Computed values

According to r2SCAN meta-GGA, Na8Sr3MgNi4F24 in P1 has a formation energy of -3.09 eV/atom.
At the r2SCAN meta-GGA level, MnZn3 in P63/mmc shows a volume of 13.9 Å³/atom. When MnZn3 (Pm-3m) is measured, the volume is 14.38 Å³/atom (diffraction).
According to r2SCAN meta-GGA, KLaPtO3 in Pmmn has a volume of 16.3 Å³/atom.
According to r2SCAN meta-GGA, Si5O7Cl6 in C2 has a volume of 24.6 Å³/atom.
According to r2SCAN meta-GGA, α-ThC2 in C2/c has a shear modulus of 51 GPa and a Young's modulus of 135 GPa.
At the r2SCAN meta-GGA level, NaTlSn2 in I4/mmm shows a volume of 26.9 Å³/atom.
At the DFT (PBE) level, BaMnNiAs2 in P4/nmm shows a formation energy of -0.66 eV/atom.
According to r2SCAN+rVV10, Pb3EuCl8 in R-3m has a volume of 30.0 Å³/atom.
At the r2SCAN meta-GGA level, SrV2F6 in Fddd shows a magnetic moment of 0.00 μB/atom.
According to DFT (PBE), PrP in Fm-3m has a density of 5.42 g/cm³ and a states at Fermi level of 0.11 per eV per atom. In the lab, it shows a density of 5.72 g/cm³.
According to r2SCAN+rVV10, C28P10SCl6 in P3 has a volume of 15.7 Å³/atom.
According to DFT (PBE), CsTl4Br5 in P4/m has a magnetic moment of 0.00 μB/atom.